With r2SCAN+D3(BJ), we obtain for Zr₃TiP₂Se₄ [Pm] an energy of formation of -1.50 eV/atom.

Calculations on Hf₂Zr₃MoN₆ [P6̄2m] with PBEsol (remark: without LO-TO splitting) yield a top optical phonon of 654 cm-1.

With r2SCAN+D3(BJ), we obtain for Mg₂SeTe [P3m1] a volume of 29.3 Å³/atom.

With r2SCAN, we obtain for SrHg₂Ga₂ [I4/mmm] a lowest optical phonon at the zone centre (negative if imaginary) of 18.84 cm⁻¹.

With PBEsol+D3(BJ), we obtain for Rb2AsBr5 [I4mm] a mean electronic relative permittivity of 3.476, a long-wavelength refractive index (mean over directions) of 1.865 and a birefringence (extraordinary less ordinary index) of -0.209.

With r2SCAN+rVV10, we obtain for Cr₂MoVN₄ [P3m1] a density of states within about 0.2 eV of the Fermi level of 0.509 states/eV per atom.

Calculations on MgPd5 [Cmmm] (at 4.5 GPa) with PBEsol+DMFT yield a calculated band gap of 0.00 eV.

With HSE06, we obtain for HfRu₂B₂ [I4/mmm] (at 4 GPa) a calculated band gap of 0.00 eV.

With r2SCAN+D3(BJ), we obtain for HfSnS₄ [P3m1] (+4.5% uniaxial strain along [1-100], other dimensions held) a calculated band gap of 1.34 eV.

With PBEsol, we obtain for Mo₅Ir [Cmmm] a lowest optical phonon at the zone centre (negative if imaginary) of 91.74 cm⁻¹.

Calculations on MnP-type vanadium monosulfide with PBEsol yield a lattice constant a of 5.770 Å, a lattice constant b of 3.150 Å, a lattice constant c of 5.717 Å, a density of 5.306 g/cm³, a mean distance to the nearest neighbour of 2.304 Å and a shortest distance from S to its first shell of neighbours of 2.304 Å. As measured, it has a = 5.854, b = 3.31, c = 5.825 Å (diffraction, on the paper's own axes). As measured, VS (phase not stated) has a density of 4.89 g/cm³ (specific gravity).

Calculations on Cs₂H₂FCl₃ [Fmm2] with HSE06 yield a volume of 29.2 Å³/atom.